At the DFT-r2SCAN level, Cs₃Ag (No. 63) shows a volume per atom of 85.0 A^3/atom. According to DFT-r2SCAN, Cs₂Se₂S (No. 31) has a volume per atom of 37.4 A^3/atom. According to DFT-r2SCAN, RuSe2 (Pa-3) has a volume per atom of 17.7 A^3/atom. Experiment gives RuSe2 (Pa-3) a volume of 17.41 Å³/atom (diffraction). According to r2SCAN+rVV10, In₆Te₅ (No. 166) has a volume per atom of 31.8 A^3/atom. According to DFT-r2SCAN, Sn₂GeOsS₄ (No. 1) has a volume per atom of 21.6 A^3/atom. At the DFT-r2SCAN level, GeSb₂Te (No. 166) shows a volume per atom of 31.4 A^3/atom. According to r2SCAN+rVV10, KInBr₂ (No. 11) has a volume per atom of 41.4 A^3/atom. According to DFT-r2SCAN, BaAu2GeS4 (I222) has a volume per atom of 25.4 A^3/atom. At the DFT-r2SCAN level, Be₃SiO₅ (No. 2) shows a volume per atom of 9.2 A^3/atom. At the r2SCAN+rVV10 level, Pt₂CrSe₂ (No. 13) shows a volume per atom of 19.9 A^3/atom. According to r2SCAN+rVV10, Sr₅As₄ (No. 64) has a volume per atom of 29.6 A^3/atom. According to r2SCAN+rVV10, Cs₂Te₂S (No. 4) has a volume per atom of 40.4 A^3/atom. At the DFT-HSE06 level, orthorhombic strontium stannate (No. 62) shows a volume per atom of 13.2 A^3/atom. Experimentally, it has a volume of 13.07 Å³/atom (diffraction). At the r2SCAN+U level, Pb2MnTiO6 (I4mm) shows a volume per atom of 11.8 A^3/atom. According to DFT-PBEsol, Ru₂Ir₂BeSi₂ (No. 62) has a volume per atom of 12.3 A^3/atom. According to DFT-r2SCAN, OsIr₂ZnGa₂Ge₂ (No. 118) has a volume per atom of 15.1 A^3/atom. According to DFT-r2SCAN, sulvanite-type Cu3TaSe4 (P-43m) has a volume per atom of 22.8 A^3/atom. According to DFT-r2SCAN, ErRu2Si2 (I4/mmm) has a volume per atom of 16.3 A^3/atom. Experimentally, it has a volume of 15.91 Å³/atom (diffraction). At the r2SCAN+U level, Cu₃Pa₇O₁₉ (No. 5) shows a volume per atom of 15.2 A^3/atom. According to DFT-r2SCAN, Li2Rh (P63/mmc) has a volume per atom of 14.5 A^3/atom. According to r2SCAN+U, Cd3Ge3Mo2O12 (Ia-3d) has a volume per atom of 12.2 A^3/atom. According to DFT-r2SCAN, ordered Sr₂BeGe₀.₅Si₁.₅O₇ (No. 8) has a volume per atom of 12.7 A^3/atom. According to DFT-r2SCAN, TiV₂C₃ (No. 164) has a volume per atom of 9.3 A^3/atom. According to r2SCAN+rVV10, BiSbTe₂Se₂ (No. 8) has a volume per atom of 31.2 A^3/atom.